Task: estimate the DFT-HSE06 result for the (100) face of SnS (tin monosulfide) (space group I4/m) (11.1 Å film).
Answer: E_vac − E_VBM 5.53 eV
Experimentally, SnS (orthorhombic (GeS-type, Pnma)) has an ionisation energy of 4.87 eV ((100) face, XPS secondary cut-off).

Task: estimate the SOGGA result for the (10-11) face of Cu7Al6 (space group R-3m) (4.1 Å film) (remark: doubtful: it includes the strain energy of another functional's geometry).
Answer: surface energy 1.62 J m-2

Task: estimate the WC result for Sn on the P site in KZnP (space group P63/mmc) (1 in 8) (remark: doubtful: the moment doesn't fit the electron count, so bands are partly filled on this k-mesh).
Answer: total magnetic moment per cell 0.546 μ_B and largest local spin magnetic moment μ_spin 0.085 μ_B

Task: estimate the DFT-r2SCAN result for the (010) face of ordered Ga0.5Al1.5NP (space group Cm) (5.2 Å film).
Answer: mean NN distance 1.969 angstrom, distance between the top and bottom atomic planes of the slab 4.333 angstrom and shortest interatomic distance 1.798 angstrom

Task: estimate the DFT-PBEsol result for Sn3AsTe2 (space group I4/mmm).
Answer: bulk modulus K 51 GPa

Q: What does DFT-PBEsol give for O on the N site (site 2 of 3) in SrZnC2N4 (space group P21/m) (1 in 16)?
A: The total magnetic moment per cell is 1 μ_B and the largest local spin magnetic moment μ_spin is 0.183 μ_B.

Task: estimate the optPBE-vdW result for the (10-10) surface of ZnBi2O6 (space group P-31m) (9.5 Å film) (remark: doubtful: it includes the strain energy of another functional's geometry).
Answer: surface energy 1.36 J m-2

Task: estimate the DFT (LDA) result for a neutral Rb vacancy in RbGeBr2I (space group P21/m) (30-atom cell, from the pure elements) (remark: doubtful: it includes the strain energy of another functional's geometry).
Answer: formation enthalpy 4.73 eV

Task: estimate the DFT-r2SCAN result for Ga on the Cd site (site 2 of 3) in Cd5HgO6 (space group C2/m) (1 in 15).
Answer: substitution energy -1.32 eV

Task: estimate the DFT-r2SCAN result for Zn on the Li site in Li2CrO2F (space group P-3m1) (1 in 8) (remark: not the ground state).
Answer: lattice constant a 2.903 angstrom, unit cell dimension c 7.136 angstrom, average distance from the dopant site to its 6 nearest neighbors 2.063 angstrom and lattice volume change on a per-atom basis 1.230 %

Task: estimate the r2SCAN+rVV10 result for Cl substituting for O in La5Sn3O (space group Fmmm) (1 in 4).
Answer: substitution energy 3.43 eV

Q: What does DFT-HSE06 give for the (110) face of BaPtPdAl2 (space group Cmme) (4.5 Å film)?
A: The calculated band gap is 0.00 eV.

Task: estimate the DFT-HSE06 result for Ga on the W site in tetragonal barium tungstate (1 in 8).
Answer: calculated largest spacing between adjacent energy levels near the Fermi level 3.475 eV, calculated ε(lowest unoccupied) − ε(highest occupied) 0.811 eV, total magnetic moment per cell 3 μ_B and largest local spin magnetic moment μ_spin 0.652 μ_B

Task: estimate the DFT-r2SCAN result for the (11-20) face of PdAg (space group P-6m2) (8.4 Å film).
Answer: mean NN distance 2.729 angstrom, distance between the top and bottom atomic planes of the slab 7.073 angstrom and shortest interatomic distance 2.658 angstrom

Q: What does DFT-r2SCAN give for RuNiCuAl2 (space group I4mm)?
A: The E_form is -0.52 eV per atom.

Q: What does DFT-r2SCAN give for the neutral Pb self-interstitial in CaPb4S5 (space group I4/m) (30-atom cell, from the pure elements)?
A: The formation enthalpy is 3.11 eV.

Q: What does DFT-HSE06 give for a neutral W vacancy in Ta2W2Ru (space group I4/mmm) (25-atom cell)?
A: The near-Fermi-level density of states (DOS, window half-width ≈ 0.4 eV) is 0.419 states/eV per atom.

Task: estimate the r2SCAN+D3(BJ) result for Ge3SSe5 (space group P31m).
Answer: D_calc 5.328 g/cm3, mean NN distance 2.492 angstrom, lattice constant a 6.172 angstrom and mean nearest-neighbour (NN) distance of germanium for a coordination number of 6 2.529 angstrom

Task: estimate the DFT-r2SCAN result for a neutral Nb-on-Ta antisite in TiTaNbRu3 (space group P4mm) (24-atom cell, from the pure elements).
Answer: formation enthalpy 0.34 eV

Q: What does PET-OMat-S (machine-learned potential) give for Cu2Ag3Al4 (space group Fmm2)?
A: The V/N is 15.5 Å³/atom.

Q: What does DFT-HSE06 give for ordered Mg2AgIn0.5Ga0.5S4 (space group Amm2)?
A: The D_calc is 3.418 g/cm3, the mean NN distance is 2.411 angstrom, the lattice constant a is 8.166 angstrom, the unit-cell parameter b is 8.159 angstrom, the unit cell dimension c is 11.00 angstrom and the mean nearest-neighbour (NN) distance of indium for a coordination number of 4 is 2.453 angstrom.

Q: What does r2SCAN+D4 give for the (100) surface of Cd2ZnTe3 (space group C2) (6.7 Å film)?
A: The surface energy is 0.38 J m-2.

Task: estimate the DFT-PBEsol result for BaIr2Sn2 (space group Fddd).
Answer: E_form -0.36 eV per atom

Q: What does MS-B86bl give for the (100) face of PbBiO2F (space group P21/m) (12.3 Å film)?
A: The E_vac − E_VBM is 5.18 eV.

Q: What does MS1 give for the (100) face of Sr4Au2N (space group I4/mmm) (7.6 Å film)?
A: The near-Fermi-level density of states (DOS, window half-width ≈ 0.2 eV) is 0.570 states/eV per atom.

Task: estimate the DFT-PBEsol result for Y3MnAl3Ge2 (space group P-62m).
Answer: C44 96.09 GPa, ω_max(Γ) of the simulation cell 311.4 cm^-1, ν_H 0.201, longitudinal sound velocity v_l (polycrystalline) 5.944 km s⁻¹, v_t (polycrystal) 3.638 km s⁻¹ and θ_D from elastic constants 447.7 K

Task: estimate the DFT-r2SCAN result for P on the Te site in PtSeTe (space group P21/m) (25% P).
Answer: near-Fermi-level density of states (DOS, window half-width ≈ 0.4 eV) 0.235 states/eV per atom

Task: estimate the vdW-DF3-opt2 result for the (101) face of Hf4FePt (space group P4/mcc) (6.3 Å film).
Answer: workfunction 4.12 eV

Q: What does DFT-HSE06 give for the neutral Cu interstitial in ordered Sn0.5Ge0.5 (space group P-4m2) (32-atom cell, Ge-rich) (remark: doubtful: it includes the strain energy of another functional's geometry)?
A: The formation enthalpy is 1.22 eV.

Q: What does DFT-PBEsol give for Zr on the Sc site (site 2 of 2) in ScInGaN3 (space group P3m1) (1 in 6)?
A: The substitution energy is 0.87 eV.

Task: estimate the DFT-r2SCAN result for the (100) surface of TiNbMoCo (space group Imm2) (11.1 Å film).
Answer: near-Fermi-level density of states (DOS, window half-width ≈ 0.2 eV) 1.101 states/eV per atom

Q: What does DFT-r2SCAN give for Pb on the In site (site 7 of 7) in ordered In0.875Ga0.125P0.75As0.25 (space group P3m1) (1 in 21) (remark: doubtful)?
A: The substitution energy is 1.53 eV.